* fcc Pt: PBE (remark: doubtful) density of states N(E) averaged over approximately E$_F$ ± 0.4 eV 1.547 states/eV per atom
* CsBe2BO3F2 (space group R32): B3LYP calculated maximum gap around the Fermi energy 7.884 eV, calculated E$_{LUMO}$ − E$_{HOMO}$ 7.884 eV [experimental value: optical gap 8.23 eV (UV absorption edge)]
* Ti$_2$Pd$_3$(0 0 1) (space group Cmcm), 6.9 Å thick: PBE density of states N(E) averaged over approximately E$_F$ ± 0.2 eV 1.051 states/eV per atom
* Ni3Sn (space group Pmmn): r2SCAN volume per atom 12.5 Å³ per atom [experimental value: Ni3Sn (Fm-3m): volume 13.37 Å³/atom (diffraction)]
* SiCO$_4$(1 1 0) (space group C222$_1$), 4.4 Å thick: HSE06@PBE valence band maximum below the vacuum level 9.98 eV
* Zr$_2$Si(1 0 1) (space group I4/mcm), 8.2 Å thick: vdW-DF-cx density of states N(E) averaged over approximately E$_F$ ± 0.2 eV 0.860 states/eV per atom
* TaWN$_2$(1 0 0) (space group Pmn2$_1$), 7.6 Å thick: PBEsol E$_{vac}$ − E$_F$ 3.85 eV
* ScRuFe2O6 (space group R3), neutral O vacancy (site 2 of 2), 40-atom cell: r2SCAN (remark: doubtful) net μ$_{spin}$ per cell 4 μ_B, largest local magnetic moment (spin contribution) 3.682 μ_B
* In4Ga2P3As3 (space group Cm): PBEsol (remark: doubtful: the gap is so narrow that the bands may be inverted) orientationally averaged effective hole mass (harmonic average) 0.054 m_e
* Fe$_4$Ni (space group I4/m): LDA density of states N(E) averaged over approximately E$_F$ ± 0.2 eV 0.837 states/eV per atom, DOS spin polarization near E$_F$ -54.47 %, largest local magnetic moment (spin contribution) 2.603 μ_B
* L12 Pd3Pt (space group Pm-3m), neutral Pd-on-Pt antisite, 32-atom cell, Pd-rich: PET-OMat-S (machine-learned potential) energy of formation -0.01 eV
* HfTiO4 (space group P2/c), (001) surface, 7.7 Å film: HSE06 calculated band gap 3.79 eV [experimental value: HfTiO4 (orthorhombic, Pbcn): optical gap 3.42 eV (film, annealed, indirect allowed transition, XPS Hf:Ti 0.38:0.62, optical absorption)]
* InI (space group Cmcm): PBEsol volume per atom 34.4 Å³ per atom [experimental value: volume 37.35 Å³/atom (diffraction)]
* GaAlAs$_2$ (space group Cm), selenium substitutional on arsenic (Se$_{\mathrm{As}}$) (site 1 of 4), -0.8% biaxial strain in the (100) plane ({0001} of the parent hexagonal lattice), 6.25% Se doping: PBEsol a 14.95 Å, lattice constant b 3.983 Å, c 6.884 Å, average of the 4 shortest interatomic distances from the doping site 2.545 Å, volume change per atom 0.233 %
* HfPtSe$_4$ (space group P$\bar{3}$m1), lanthanum substitutional on platinum (La$_{\mathrm{Pt}}$), 1 in every 4 substituted: rev-vdW-DF2 (remark: doubtful) density of states N(E) averaged over approximately E$_F$ ± 0.4 eV 0.244 states/eV per atom
* NaYS2 (space group R-3m), (11-20) surface, 4.0 Å film: PBE conduction band minimum below the vacuum level 2.52 eV
* ZrN, thin film exposing the (10$\bar{1}$0) face, about 11 Å thick, with arsenic in place of the outermost nitrogen: PBEsol mean nearest-neighbour (NN) spacing 2.335 Å, thickness between the outermost atoms 11.65 Å, nearest-neighbour separation between a substitutional atom and the host film 2.757 Å
* delafossite PdCoO$_2$(11$\bar{2}$0) (space group R$\bar{3}$m), 8.4 Å thick: PET-OMat-S (machine-learned potential) surface energy per unit area 1.24 J/m2
* NiAs-type VP: PBEsol a 3.083 Å, c 6.252 Å, density 5.285 g/cm^3, mean nearest-neighbour (NN) spacing 2.369 Å, shortest interatomic distance 2.369 Å [experimental value: a = 3.18, c = 6.22 Å (NiAs type), density 4.7 g/cm³ (NiAs type, 298 K)]
* WVN$_2$(10$\bar{1}$0) (space group P$\bar{3}$m1), 7.3 Å thick: PBE mean nearest-neighbour (NN) spacing 2.046 Å, slab thickness d between the centres of the outermost atoms 6.125 Å, shortest interatomic distance 1.995 Å
* Cu (space group I4/mmm), neutral interstitial copper (Cu$_{\mathrm{i}}$), 27-atom simulation cell, -0.8% equibiaxial strain parallel to (001): PBEsol (remark: doubtful) density of states N(E) averaged over approximately E$_F$ ± 0.4 eV 0.267 states/eV per atom
* K$_4$MnZnTe$_4$ (space group I222): PBE density 3.531 g/cm^3, mean nearest-neighbour (NN) spacing 3.066 Å, a 6.973 Å, lattice constant b 7.450 Å, c 14.25 Å, Mn–neighbour distance averaged over the 4 closest atoms 2.748 Å
* SnSSe (space group C2/m), sheet, 1 layer: HSE06 conduction band minimum below the vacuum level 4.99 eV
* Li$_4$AuCuSb$_2$(11$\bar{2}$0) (space group R3m), 11.3 Å thick: r2SCAN valence band maximum below the vacuum level 3.59 eV